Sr at the Ag position in AlAg2BS4 (#82) (site 2c at 0 0.5 0.25, in the growth that favours it most) was studied in r2SCAN with HSE06 band edges, where its formation energy with Fermi level in mid gap equals 1.89 eV.
Within r²SCAN, the (100) facet of ordered Y3PTe0.5Se1.5 (#12) (Se-terminated, with P beneath and, on the other side, Y-terminated, with TeSe beneath) is found to have a mean surface energy of 0.54 J/m² and a mean tensile surface stress averaged over directions of 1.7 N/m.
Sc on Hf's site next to interstitial H in monoclinic HfO2 (P21/c) was studied in r²SCAN, where its transition level above valence band (0/-2) equals 3.56 eV.
Within HSE06, the Sr vacancy in SrSc2S4 (strontium scandium sulfide) (#62) is found to have a transition level above valence band (+2/0) of 0.24 eV, a transition level below conduction band (+2/0) of 2.09 eV, a transition level above valence band (0/-2) of 0.60 eV and a transition level below conduction band (0/-2) of 1.73 eV.
Within r²SCAN, the (001) facet of double perovskite YbSr2SbO6 (terminated by 2 O, with YbSb beneath, from the bulk band edges) is found to have an electron affinity of 4.44 eV.
When NbRu (P4/mmm) is measured, the volume is 15.88 Å³/atom (diffraction). Within r²SCAN, NbRu (P4/mmm) is found to have a volume of 15.8 Å³ per atom.
Within HSE06, the Ga-Si pair (Ga_Si–Si_C) in 4H-silicon carbide (#186) (remark: Ga_Si–Si_C(+5) can rearrange into a lower defect; Ga_Si–Si_C(+5) may not be converged; Ga_Si–Si_C can rearrange into a lower defect) is found to have a net spin moment (charge +5) of 0 μB.
Within r2SCAN+rVV10 with HSE06 band edges, the Ge vacancy in stannite-type CdCu2GeTe4 (in the growth that favours it most) (remark: further charges may be stable) is found to have a formation energy with Fermi level at valence band top (charge +2) of 2.05 eV, a formation energy with Fermi level at valence band top (charge +1) of 2.43 eV, a formation energy with Fermi level at valence band top (charge 0) of 2.82 eV, a formation energy with Fermi level at valence band top (charge -1) of 2.88 eV, a formation energy with Fermi level at valence band top (charge -2) of 3.08 eV and a formation energy with Fermi level at valence band top (charge -3) of 3.72 eV.
Within r²SCAN, the (111) facet of Heusler GaFeNi2 (terminated by a half-occupied layer of Ga, with Ni beneath) is found to have a work function of 4.78 eV.
The (110) surface of K3FeO3 (C2/m) (ending in O over K) was studied in r2SCAN+U, where its outer atoms move out from slab middle (O) equals -0.25 Å.
Within r²SCAN, the (001) facet of Mo3InMgLiO12 (#2) (terminated by 3 O, with In beneath) is found to have a tensile surface stress averaged over directions of -0.2 N/m.
K at the Cs position in anti-CdCl2-type caesium oxide (in the growth that favours it most) was studied in r2SCAN+rVV10 with HSE06 band edges, where its formation energy with Fermi level in mid gap equals 0.23 eV.